DFT results

We ran GGA-PBEsol on CrNiAs [P-62m, hexagonal] (shear strain of +6.75% between the [11-20] and [1-100] directions) and found that its total magnetic moment per atom is 0.93 μ_B/atom. Experimentally, unstrained CrNiAs (P-62m) has a saturation moment per atom of 0.3713 μB (powder, 4.2 K, SQUID magnetometry).

We ran r²SCAN on Ni (opposite spins on successive (001) layers) and found that its total magnetic moment per atom is 0.00 μ_B/atom. Experimentally, Ni (fcc, Fm-3m) has a saturation moment per atom of 0.61 μB (298 K).

When ordered LiFeP0.25As0.75 [Amm2, orthorhombic] is calculated with MS2 (remark: doubtful: the result may owe much to the strain of another method's geometry), the total magnetic moment per atom is 0.20 μ_B/atom.

When Cd2MoSiO6 [Fm-3m, cubic] is calculated with GGA-PBEsol, the total magnetic moment per atom is 0.15 μ_B/atom.

We ran LDA+U on spherocobaltite (CoCO3) and found that its total magnetic moment per atom is 0.00 μ_B/atom.

We ran LDA on SbVSe2Te2 [P2/m, monoclinic] and found that its total magnetic moment per atom is 0.00 μ_B/atom.

We ran GGA-PBEsol on Nd2Li3Ag [R-3m, rhombohedral] and found that its total magnetic moment per atom is 1.45 μ_B/atom.

When MnFeCo3Pd3 [Pmmm, orthorhombic] (constrained to the MnFeCo3Ni3 lattice) is calculated with LDA (remark: doubtful), the total magnetic moment per atom is 0.73 μ_B/atom.

We ran LDA on V3Si [P6_3/mmc, hexagonal] and found that its total magnetic moment per atom is 0.00 μ_B/atom.

We ran LDA on SnReS2Se2 [P3m1] and found that its total magnetic moment per atom is 0.13 μ_B/atom.

When CuZr [Pm-3m, cubic] (uniaxial [110] strain of +0.8%) is calculated with GGA-PBE (remark: doubtful), the total magnetic moment per atom is 0.18 μ_B/atom.

When CoRhAl2 [P4/mmm, tetragonal] (constrained to the RuRhAl2 lattice) is calculated with LDA, the total magnetic moment per atom is 0.00 μ_B/atom.

We ran GGA-PBEsol on Pd3Ni5 [Pm, monoclinic] (under biaxial strain of +1.2% in the (001) plane) and found that its total magnetic moment per atom is 0.55 μ_B/atom.

We ran r²SCAN on Fe2Tc2O7 [I41/amd] and found that its total magnetic moment per atom is 0.00 μ_B/atom.

We ran GGA-PBE on a freestanding sheet of VSe2 (+3% uniaxial strain along the shortest lattice vector) and found that its total magnetic moment per atom is 0.27 μ_B/atom.

When Na2PdMnF7 [Imma, orthorhombic] is calculated with r²SCAN, the total magnetic moment per atom is 0.30 μ_B/atom.

We ran PBE+U on Li2Cr3VO8 [C2/m, monoclinic] and found that its total magnetic moment per atom is 0.21 μ_B/atom.

When RbYCr2O6 [P4/mmm, tetragonal] is calculated with LDA, the total magnetic moment per atom is 0.40 μ_B/atom.

We ran PBE+U on CdNiO2 [R-3m, rhombohedral] (under biaxial strain of +2.4% in the (0001) plane) and found that its total magnetic moment per atom is 0.00 μ_B/atom.

When NbWV2O8 [Cmm2, orthorhombic] (under biaxial strain of -1.2% in the (100) plane) is calculated with GGA-PBEsol, the total magnetic moment per atom is 0.20 μ_B/atom.

When MnVO4 [Cmcm] (-1.5% uniaxial strain along [100]) is calculated with LDA, the total magnetic moment per atom is 0.34 μ_B/atom.

We ran r²SCAN on KCrW2O8 [C2/m, monoclinic] and found that its total magnetic moment per atom is 0.25 μ_B/atom.

When V2AgF8 [P2_1/c, monoclinic] is calculated with PBE+U, the total magnetic moment per atom is 0.27 μ_B/atom.

We ran PBE+U on Gd6Pt2Ga [Immm, orthorhombic] and found that its total magnetic moment per atom is 4.97 μ_B/atom.

When L10 CoPd is calculated with LDA (VWN), the total magnetic moment per atom is 1.10 μ_B/atom. Measurements on CoPd (phase not stated) find a saturation moment per atom of 1.16 μB.

When a sheet of CuCl2 (-1.5% uniaxial strain in its plane, at right angles to a shortest lattice vector) is calculated with PBEsol+U (remark: doubtful: it relaxed to a cell whose proportions differ from the given one's by over 8%), the total magnetic moment per atom is 0.33 μ_B/atom.

When Sc3TiN4 [Pm-3m, cubic] (constrained to the YSc3N4 lattice) is calculated with RPBE, the total magnetic moment per atom is 0.00 μ_B/atom.

We ran LDA on RuCoAl [Cmcm] (+3% biaxial strain in the (001) plane) and found that its total magnetic moment per atom is 0.64 μ_B/atom.

We ran LDA on MnFe2PtNi8 [Pmmm, orthorhombic] and found that its total magnetic moment per atom is 1.13 μ_B/atom.

When KAlVO4 [Cm, monoclinic] is calculated with PBE+U, the total magnetic moment per atom is 0.00 μ_B/atom.

When CoAl2O4 [Fd-3m, cubic] (under biaxial strain of +2.4% in the (001) plane) is calculated with PBE+U, the total magnetic moment per atom is 0.00 μ_B/atom.

When Ru7Co [Im-3m] (on the lattice of Fe7Co) is calculated with GGA-PBE, the total magnetic moment per atom is 0.28 μ_B/atom.